DFT results

1. BaSiCl6 (space group Fm-3m): AM05 mean atomic volume 36.0 Å^3/atom
2. Ta-Ir compound TaIr (space group Pnma, no. 62): r2SCAN mean atomic volume 16.2 Å^3/atom [experiment: TaIr (Pmma): volume = 15.47 Å³/atom (diffraction)]
3. In3PAs2 (space group Imm2, no. 44): r2SCAN mean atomic volume 27.5 Å^3/atom
4. Ca-Pt-Zn-Al compound CaPt3ZnAl (space group P2/m, no. 10): PET-OMat-S (machine-learned potential) mean atomic volume 18.0 Å^3/atom
5. GeSb3 (space group R-3m): r2SCAN+rVV10 mean atomic volume 28.2 Å^3/atom
6. Hf2Ti2O (hafnium titanium oxide) (space group P-3m1, no. 164): PBEsol mean atomic volume 16.1 Å^3/atom
7. Li4SrAs2 (lithium strontium arsenide) (space group R-3m, no. 166): r2SCAN mean atomic volume 19.1 Å^3/atom
8. FeAs2 (space group Pnnm), at 2 GPa: PBEsol mean atomic volume 14.5 Å^3/atom [experiment: FeAs2 (Pnnm) at ambient pressure: volume = 15.24 Å³/atom (diffraction)]
9. PNO (space group P32, no. 145): TM mean atomic volume 10.9 Å^3/atom
10. Ge2CdS2Te (space group P3m1, no. 156): HSE06 mean atomic volume 23.3 Å^3/atom
11. Ti3N4 (titanium(IV) nitride) (space group R-3m, no. 166): LAK mean atomic volume 10.2 Å^3/atom
12. La2YLuO6 (lanthanum yttrium lutetium oxide) (space group P21/c, no. 14): r2SCAN mean atomic volume 15.0 Å^3/atom
13. ordered Mg1.5Zn0.5Cu (space group Cmmm, no. 65): r2SCAN mean atomic volume 15.8 Å^3/atom
14. Sc3TiGa2Co6 (space group Immm): HSE06 mean atomic volume 13.2 Å^3/atom
15. Ba2Zn2SiPb (space group P-6m2, no. 187): optB86b-vdW mean atomic volume 29.5 Å^3/atom
16. Ga2TeSH2 (space group P1): rVV10 mean atomic volume 21.7 Å^3/atom